First-principles data

Formula & Symmetry & System & Functional & Remark & Result & lab value \\
\hline
InGa2Al3N6 & P3m1 & neutral Al self-interstitial, periodic cell with 48 atoms & PBEsol0 & doubtful & calculated widest gap near the Fermi level 1.131 eV & - \\
Li2TaNbO6 & R3 & Pb at the Li position (site 1 of 2), 1 out of 8 & LAK & - & calculated widest gap near the Fermi level 2.657 eV; calculated gap between filled and empty levels 0.000 eV & - \\
Rb2NiF6 & Fm-3m & O at the F position, 4.17% O substitution & DFT-PBEsol & doubtful: the result may have an error that comes from the set-up or the analysis & calculated widest gap near the Fermi level 0.996 eV & - \\
MgGeN2 & P3m1 & neutral O at an interstitial site, biaxially strained by +1.6% in the (0001) plane (ordered-cell indices), supercell of 36 atoms & HSE06+D3(BJ) & - & calculated widest gap near the Fermi level 1.482 eV; calculated gap between filled and empty levels 1.482 eV & MgGeN2 (Pna21): band gap 4.28 eV (film, optical transmittance) \\
InGa2BP4 & Pmm2 & - & PBEsol+D3(BJ) & - & calculated widest gap near the Fermi level 0.402 eV; calculated gap between filled and empty levels 0.402 eV & - \\
LaYO3 & Cm & N at the O position (next to 1 La and 2 Y), 11.1% N substitution & HSE06@PBE & - & calculated widest gap near the Fermi level 2.677 eV; calculated gap between filled and empty levels 1.472 eV; net spin moment of the cell 1 μB; largest spin moment on one atom 0.253 μB & - \\
beta-GaAlO3 & C2/m & - & PW91 & - & calculated widest gap near the Fermi level 2.898 eV; calculated gap between filled and empty levels 2.898 eV & GaAlO3 (alloy, R-3c): band gap 6.45 eV (film, XPS energy-loss onset) \\
HfTiO4 & Pmc21 & neutral Ti-on-Hf antisite defect, periodic cell with 24 atoms & DFT-HSE06 & - & calculated widest gap near the Fermi level 4.080 eV; calculated gap between filled and empty levels 4.080 eV & HfTiO4 (orthorhombic, Pbcn): optical gap 3.42 eV (film, annealed, indirect allowed transition, XPS Hf:Ti 0.38:0.62, optical absorption) \\
WMoSe2Te2 & Imm2 & - & PBE+D3(BJ) & - & calculated widest gap near the Fermi level 0.665 eV; calculated gap between filled and empty levels 0.665 eV & - \\
CO2 & Ima2 & - & DFT-PBE & - & calculated widest gap near the Fermi level 7.135 eV; calculated gap between filled and empty levels 7.135 eV & - \\
MoWSe4 & P-3m1 & - & rev-vdW-DF2 & - & calculated widest gap near the Fermi level 0.734 eV; calculated gap between filled and empty levels 0.734 eV & Mo0.5W0.5Se2 (monolayer, P63/mmc): optical gap 1.65 eV (monolayer, 12 K, photoluminescence) \\
GaAlAs2 & P1 & neutral Ga-on-Al antisite defect (site 1 of 2), periodic cell with 36 atoms & DFT-HSE06 & - & calculated widest gap near the Fermi level 1.765 eV; calculated gap between filled and empty levels 1.765 eV & - \\
YSc3InN5 & R3m & O at the N position (site 4 of 5), 1 out of 15 & DFT-PBEsol & - & calculated widest gap near the Fermi level 0.578 eV; calculated gap between filled and empty levels 0.000 eV & - \\
AlGaPAs & Pmm2 & neutral As-on-P antisite, 32-atom cell & HSE06@PBE & - & calculated widest gap near the Fermi level 1.883 eV; calculated gap between filled and empty levels 1.883 eV & - \\
2H-MoSe2 & - & - & GFN1-xTB (tight binding) & doubtful: it relaxed to a cell whose proportions differ from the given one's by over 8% & calculated widest gap near the Fermi level 1.035 eV; calculated gap between filled and empty levels 1.035 eV & band gap 1.09 eV (indirect) \\
Al2PAs & R3m & Ge at the Al position (next to 1 As and 3 P), 1 out of 14 & DFT-PBEsol & - & calculated widest gap near the Fermi level 1.248 eV; calculated gap between filled and empty levels 0.000 eV & - \\